Calculated properties

Crystal, Symmetry, System, Theory, Remark, Highest-frequency Γ mode without LO–TO splitting [cm⁻¹], expt.
B2 TiCo, Pm-3m, -, MACE-MPA-0 (machine-learned potential), without LO-TO splitting, 158, -
ordered InTe₀.₅Se₀.₅, -, nanosheet, GGA-PBE, without LO-TO splitting, 209, -
ordered CdSe₀.₅Te₀.₅, "R3̄m, #166", -, GGA-PBE, without LO-TO splitting, 128, -
Li4NiHg2Sn, R3m, -, GGA-PBEsol, without LO-TO splitting, 407, -
ordered CdSi₀.₇₅Ge₀.₂₅N₂, "P1, #1", -, SevenNet-0+D3(BJ) (machine-learned potential), without LO-TO splitting, 900, -
aluminum arsenate (AlAsO₄), "I4̄, #82", on the lattice of AlPO4, GGA-PBE, without LO-TO splitting, 923, -
zinc silicon nitride (ZnSiN₂), "R3m, #160", -, PET-MAD-S 1.6+D3(BJ) (machine-learned potential), without LO-TO splitting, 1024, -
ScGeSbTe₄, "I4̄m2, #119", -, PET-OMAD-S (machine-learned potential), without LO-TO splitting, 188, -
LiCu2Zn, P4/mmm, -, SevenNet-l3i5 (machine-learned potential), without LO-TO splitting, 439, -
CsCl-type CsAu, Pm-3m, "+2.4% uniaxial strain along [001], other dimensions held", SevenNet-l3i5+D3(BJ) (machine-learned potential), without LO-TO splitting, 57, -
rhombohedral Bi2Se3, R-3m, +3% biaxial strain in the (0001) plane, DFT-LDA, without LO-TO splitting, 170, "unstrained Bi2Se3 (R-3m): highest zone-centre phonon 177.7 cm⁻¹ (4 K, Raman scattering)"
gallium telluride (GaTe), -, "nanosheet, +1.5% biaxial strain in its plane", PET-OMat-S (machine-learned potential), without LO-TO splitting, 263, -